Calculated properties

[MACE-MPA-0 (machine-learned potential)] CsMnFeCl6 (P-31c, No. 163) (remark: not the ground state): bulk modulus = 17 GPa
[EAM (force field)] Ag5Cu (P4/mmm, No. 123): bulk modulus = 110 GPa
[PET-OMat-S (machine-learned potential)] UPd2Al3 (P6/mmm, No. 191) (remark: not the ground state): bulk modulus = 118 GPa; vs experiment: bulk modulus 159 GPa (powder, 295 K, synchrotron XRD in diamond anvil cell)
[r2SCAN meta-GGA] Mn2Ir3Ge (P63/mmc, No. 194) (remark: not the ground state): bulk modulus = 203 GPa
[PET-OMat-S (machine-learned potential)] Ru3Co2NiAl2 (P4/mmm, No. 123): bulk modulus = 198 GPa
[CHGNet 0.3.0 (machine-learned potential)] Mg2Cd3Te5 (I-4m2, No. 119): bulk modulus = 37 GPa
[MACE-MPA-0 (machine-learned potential)] NiFe6Ge6 (Immm, No. 71): bulk modulus = 127 GPa
[PET-OMAD-S (machine-learned potential)] Y4ZrN5 (I4/m, No. 87): bulk modulus = 193 GPa
[r2SCAN meta-GGA] SnAg2SbBi2 (Cm, No. 8): bulk modulus = 62 GPa
[DFT (PBEsol)] Hg2Mg4SeTe5 (P3m1, No. 156): bulk modulus = 39 GPa
[MACE-MPA-0 (machine-learned potential)] YLuC3N6 (R3): bulk modulus = 90 GPa
[DFT (PBEsol)] VGe2 (I4/mmm, No. 139): bulk modulus = 147 GPa
[MACE-MPA-0 (machine-learned potential)] Co4PdRu3 (P-6m2) (remark: not the ground state): bulk modulus = 211 GPa
[DFT (PBEsol)] CsSrH3 (Pm-3m, No. 221): bulk modulus = 21 GPa
[MACE-MPA-0 (machine-learned potential)] ZrNi2In5 (I4/mmm, No. 139): bulk modulus = 88 GPa
[PBE0] Be3HgS4 (P-43m, No. 215): bulk modulus = 87 GPa